PBE+U predicts that NaTi6Cr2O13 (R-3) has an atomic volume of 11 A^3/atom. MACE-MPA-0+D3(BJ) (machine-learned potential) predicts that PtSnS2Se2 (P2/m) has a K0 of 54 GPa. HSE06@PBE predicts that CsI (Fm-3m) (+2% biaxial strain in the (111) plane) has a calculated min. direct gap of 4.871 eV. In experiments on unstrained CsI (Pm-3m), the band gap is 6.4 eV (host lattice of activated phosphor). LDA gives HgAgSbS3 (Cc) a harmonic mean of the directional hole effective masses of 0.405 m0. revPBE predicts that Pt3RuZr4Si4 (Pm) has a calculated Eg of 0.0 eV. LDA predicts that Mo2Se3Te (P3m1) (+0.75% biaxial strain in the (0001) plane) has a CBM effective mass of 0.52 m0. LDA gives CuAlO2 (P4mm) an atomic volume of 10 A^3/atom. Experimentally, CuAlO2 (R-3m) has a volume of 10.04 Å³/atom (diffraction). PET-OMat-S+D3(BJ) (machine-learned potential) gives AlN (with the lattice vectors of GaN) a lowest zone-centre optic mode frequency (negative when imaginary) of 236.6 1/cm. PBEsol predicts that TaW3Ag (Cm) (at 7.5 GPa) has a DOS near EF (about ±0.2 eV) of 0.613 states/eV per atom. MACE-MPA-0 (machine-learned potential) gives SnCdPb4Te6 (P-3m1) a second-order elastic constant C44 of 20.18 GPa. r2SCAN predicts that SnAl2PbO6 (P4/mmm) has a DOS near EF (about ±0.2 eV) of 0.185 states/eV per atom. PBEsol gives wurtzite InAs (P63mc) a structural energy difference relative to the P4/mmm form of -339.1 meV atom⁻¹. PET-MAD-S 1.6 (machine-learned potential) predicts that Ge3Si3N8 (Pm) has a ΔEf of -0.7 eV per atom. r²SCAN+rVV10 gives AlBiSb2 (P-4m2) a lowest zone-centre optic mode frequency (negative when imaginary) of 37.25 1/cm. r2SCAN predicts that ThFe2H2 (P6/mmm) has an atomic volume of 12 A^3/atom. PET-OMAD-S (machine-learned potential) predicts that Mg (Im-3m) has a second-order elastic constant C11 of 33.19 GPa, a second-order elastic constant C12 of 34.88 GPa and a second-order elastic constant C44 of 31.58 GPa. HSE06@PBE gives Ga4Te2SeS (P3m1) a calculated min. direct gap of 0.899 eV. PBE predicts that a sheet of WTe2 has a work function φ of 4.4 eV. PBEsol gives NbVO5 (Cm) (at 16 GPa) an a-axis length of 12.02 Å, a lattice parameter b of 3.606 Å, a c lattice constant of 3.817 Å, a calculated density of 4.494 g/cm^3, a mean distance to the closest neighbouring atom of 1.751 Å and a shortest O–neighbor distance in the first coordination shell of 1.606 Å. PBE gives rhombohedral GeSe a GH of 25.22 GPa, a Hill Young's modulus EH of 61.49 GPa, a second-order elastic constant C11 of 98.29 GPa, a second-order elastic constant C12 of 23.95 GPa and a second-order elastic constant C13 of 21.68 GPa. AM05 predicts that GaTlSeTe (Fmmm) ([100] axis strained uniaxially by +2%) has a calculated min. direct gap of 0.481 eV. HSE03 gives MgSiN2 (R3m) a calculated Eg of 2.7 eV. As measured, MgSiN2 (wurtzite-type superstructure, orthorhombic, Pna21) has a band gap of 5.6 eV (powder, X-ray absorption and emission spectroscopy). r2SCAN gives Hf2NbTi5Si8 (Pmm2) (+2.4% biaxial strain in the (010) plane) an atomic volume of 16 A^3/atom. PET-MAD-S 1.6 (machine-learned potential) predicts that SrCaPI (P4/mmm) has a K0 of 41 GPa.